Calculated properties

At the PBEsol level, potassium indium sulfide (KInS) (space group P2₁/m) ((001) biaxial strain, ε = +2%) shows an ε(0) of 15.3. According to PBEsol, Cu₂ZnSnS₄ (copper zinc tin sulphide) (space group I-4) ([001] axis strained by +3%, remaining dimensions unchanged) (remark: without LO-TO splitting) has a highest optical phonon frequency at Γ of 325 cm⁻¹. Measurements on unstrained Cu2ZnSnS4 (I-4) find a highest zone-centre phonon of 352 cm⁻¹ (single crystal, polarised Raman scattering). According to r2SCAN, hafnium ruthenium nitride (Hf₃RuN₄) (space group Cmmm) has an atomic volume of 11.5 Å³/atom. According to SevenNet-0+D3(BJ) (machine-learned potential), Y₂AsPSe₈ (space group C2) (remark: doubtful: it relaxed to a cell whose proportions differ from the given one's by over 8%) has an atomic volume of 25.8 Å³/atom. According to HSE06, Sr₂SiO₄ (distrontium silicate) (space group I4/mmm) (at the lattice parameters of Ca₂SiO₄) has a calculated band gap of 5.70 eV. At the r2SCAN level, Sn4SSeTe2 (space group R3m) (+3.6% biaxial strain in the (11-20) plane, other dimensions held) (remark: doubtful: the cells may differ in a second way, such as a distortion that only some of them made, so their differences needn't come from the stated change) shows an average nearest-neighbor distance of 2.923 Å, a d_min(Se–first shell) of 2.879 Å and a d_max from Se to its first coordination shell of 3.474 Å. At the GW (G0W0 from HSE06) level, InGa₂BP₄ (space group R3m) ((0001) biaxial strain, ε = -0.5%) shows a calculated direct band gap of 1.108 eV. According to PBEsol, intermetallic Ag₄RhNi (space group I422) has a magnetic moment of 0.16 μB/atom. At the r2SCAN level, ordered Al₀.₅Ga₀.₅N (space group Cmmm) shows an atomic volume of 11.4 Å³/atom. According to PBEsol, MgPd2Ga (space group P4/mmm) (remark: without LO-TO splitting) has a highest optical phonon frequency at Γ of 275 cm⁻¹. According to SevenNet-0 (machine-learned potential), Ta2WO8 (space group Cm) (+0.75% biaxial strain in the (001) plane) (remark: without LO-TO splitting) has a highest optical phonon frequency at Γ of 856 cm⁻¹. According to r2SCAN, Mo₆GeSi₂ (space group P-62m) has an atomic volume of 14.8 Å³/atom. At the PBEsol level, Pb₃Sn₃S₄Se₂ (space group P3m1) (-1% [0001] uniaxial strain) shows a minimum optical phonon frequency ω_min at the Γ point (imaginary modes negative) of 30.40 cm⁻¹. According to HSE06, thortveitite-type lutetium disilicate (pressure: 8 GPa) has an atomic volume of 12.0 Å³/atom. In experiments on Lu2Si2O7 (C2/m) at ambient pressure, the volume is 12.51 Å³/atom (293 K, diffraction). According to PBEsol, ordered Zn₁.₅Cd₀.₅AlPN₄ (space group P1) has a bulk modulus B of 189 GPa. According to vdW-DF-cx, RbLi₂SbBr₆ (space group R-3) ((0001) biaxial strain, ε = -0.8%) has an energy relative to the unstrained structure of 0.499 meV atom⁻¹ and a mean in-plane stress (negative in compression) of -0.317 GPa. At the rSCAN level, strontium scandium ruthenium oxide (Sr₂ScRuO₆) (space group Fm-3m) (remark: not the ground state) shows a largest local magnetic moment (spin contribution) of 2.055 Bohr magnetons. When Sr2ScRuO6 (P21/c) is measured, the ordered moment is 1.97 μB (for Ru, 3 K, neutron powder diffraction). At the r2SCAN level, ordered In₀.₅Ga₀.₅Sb (space group R3m) shows a heat of formation of -0.22 eV/atom. According to r2SCAN+D3(BJ), Sb4Se3 (space group Pnma) (at 0.5 GPa) has an atomic volume of 31.5 Å³/atom. At the r2SCAN+D3(BJ) level, zirconium tin platinum selenide (ZrSnPt₃Se₁₀) (space group P3m1) (pressure: 3 GPa) shows an a-axis lattice constant of 3.732 Å, a unit-cell edge length c of 26.50 Å, a ρ_calc of 8.235 g cm⁻³, an average nearest-neighbor distance of 2.571 Å, a d_min(Sn–first shell) of 2.672 Å and a d_max from Sn to its first coordination shell of 2.683 Å. According to r2SCAN, VGe₂ (vanadium digermanide) (space group Fddd) (remark: without LO-TO splitting) has a highest optical phonon frequency at Γ of 300 cm⁻¹. According to HISS, Li3UO4 (space group I4/mmm) (+2% uniaxial strain along [100]) has an atomic volume of 10.4 Å³/atom. According to r2SCAN, CdZn3O4 (space group P-43m) has an average electron effective mass of 0.13 m0. At the r2SCAN level, ordered Ba₀.₅Sr₀.₅Zn₂ (space group P6/mmm) shows a phonon-induced electrical resistivity parallel to the basal plane at 300 K of 31.05 μΩ·cm, a phonon-limited electrical resistivity ρc at 300 K of 81.26 μΩ·cm, a λ of 0.737 and an electronic mean free path ℓ at 300 K of 4.237 nm.